First-principles data

Within DFT-LDA, orthorhombic NbNF (Pmn21, no. 31) is found to have a cell volume per atom of 12.0 Å3/atom.

rhombohedral Ti2CN (R-3m, no. 166) (constrained to the Zr2CN lattice) was studied in SevenNet-l3i5 (machine-learned potential), where its lowest ω_opt(Γ) (< 0 if imaginary) equals -77.19 1/cm.

Within DFT (PBEsol), cubic perovskite CsPbI3 is found to have a ΔE_f of -1.16 eV atom⁻¹. Experiment gives CsPbI3 (Pnma) a formation enthalpy of -538.9 kJ/mol (solution calorimetry in DMSO).

orthorhombic In2GaP3 (Imm2, no. 44) was studied in PET-MAD-S 1.6 (machine-learned potential), where its cell volume per atom equals 23.8 Å3/atom.